We ran r2SCAN+rVV10 on Sc3AsTe2 (C2/m) and found that its net magnetic moment is 0.00 μB per atom.
We ran r2SCAN+rVV10 on Bi4Sr10O3 (I4/mmm) and found that its net magnetic moment is 0.00 μB per atom.
We ran DFT-r2SCAN on AgCrSe2 (R3m) and found that its net magnetic moment is 0.00 μB per atom. Experimentally, AgCrSe2 (R3m) has a saturation moment per atom of 0.7 μB (hexagonal delafossite-type, polar R3m, single crystal, in a saturating field, pulsed-field magnetization).
We ran DFT-HSE06 on In2ZnGeN4 (I-42m) and found that its net magnetic moment is 0.00 μB per atom.
We ran r2SCAN+U on CrIn3O6 (R-3) (remark: the magnetic order is undecided) and found that its net magnetic moment is 0.00 μB per atom.
We ran r2SCAN+rVV10 on CuHfSi2 (P4/nmm) and found that its net magnetic moment is 0.00 μB per atom.
When Nb3MnS6 (P6_322) is calculated with DFT-r2SCAN, the net magnetic moment is 0.43 μB per atom.
We ran DFT-HSE06 on BaZn2O3 (Cmc21) and found that its net magnetic moment is 0.00 μB per atom.